Simulation summary

| Crystal | Space group | Case | Functional | Computed band gap [eV] | measured |
|---|---|---|---|---|---|
| TlAg3Se2 | C2/m | -2.4% biaxial strain in the (001) plane, other dimensions held | HSE06@PBE | 1.0 | - |
| CdHgSSe | Pmm2 | +3.6% biaxial strain in the (001) plane | DFT-HSE06 | 0.7 | - |
| N2OSiTi | Cc | +1% uniaxial strain along [001] | PBE+rVV10L | 2.5 | - |
| Al2Cu6Nb3Ti | P-3m1 | - | DFT-PBE | 0.0 | - |
| Pb3S2Se | P-3m1 | - | DFT-HSE06 | 0.5 | - |
| KNbS3 | R3m | - | B3PW91 | 1.2 | - |
| wurtzite aluminium nitride | P6_3mc | - | GW (G₀W₀@PBEsol) | 5.9 | band gap = 6.02 eV (wurtzite, 298 K) |
| chalcopyrite zinc silicon diarsenide | I-42d | -3% biaxial strain in the (100) plane, other dimensions held | DFT-PBE | 0.9 | unstrained ZnSiAs2 (chalcopyrite, I-42d): band gap = 1.7 eV (300 K, direct) |
| anti-Ruddlesden–Popper As2Ba4O | I4/mmm | - | GLLB-SC | 1.9 | - |
| pyrochlore LHO | - | - | DFT-PBE | 4.3 | La2Hf2O7 (Fd-3m): band gap = 5.6 eV (film, photoconductivity) |
| C4Nb3Ta | P-6m2 | +0.8% biaxial strain in the (0001) plane | DFT-PBE | 0.0 | - |
| AlAsInP | Pmm2 | at 0.5 GPa | PBE+D3(BJ) | 1.1 | - |
| YAl2GaN4 | Cmmm | +4.5% biaxial strain in the (010) plane | DFT-PBEsol | 1.5 | - |
| GaInN2 | Pmc2_1 | +1.5% uniaxial strain along [010], other dimensions held | HSE06@PBE | 1.5 | In0.5Ga0.5N (alloy, wurtzite, P63mc): band gap = 1.75 eV (film, 295 K, optical absorption) |
| Nd2CuO4 (neodymium copper oxide) | I4/mmm | +1.5% biaxial strain in the (001) plane | DFT-PBEsol | 0.0 | - |
| NbO6Rb2Ta | P4/mmm | +3.6% shear strain between [110] and [001] | HSE06@PBE | 3.3 | - |
| GaP3Sc2 | P-6m2 | - | MS2 | 0.0 | - |
| Ge2HfO8Zr | C2/m | - | vdW-DF2 | 2.0 | - |
| C3HfTa2 | P-3m1 | -1% uniaxial strain along [1-100] | DFT-PBEsol | 0.0 | - |
| Sn2CS | P63/mmc | - | DFT-PBEsol | 0.0 | - |
| pseudocubic cadmium indium selenide | - | -3.6% uniaxial strain along [100], other dimensions held | revTPSS | 1.1 | unstrained CdIn2Se4 (P-42m): band gap = 1.55 eV (photocurrent spectral response in a photoelectrochemical cell) |
| AlGaIn2O6 | R3 | -1.2% biaxial strain in the (0001) plane | DFT-PBE | 2.0 | - |
| antiferrodistortive strontium titanium trioxide | - | - | PBE0 | 4.2 | band gap = 3.26 eV (perovskite, single crystal, 3 K, optical absorption) |
| RbAg4In6 | P-6m2 | - | WC | 0.0 | - |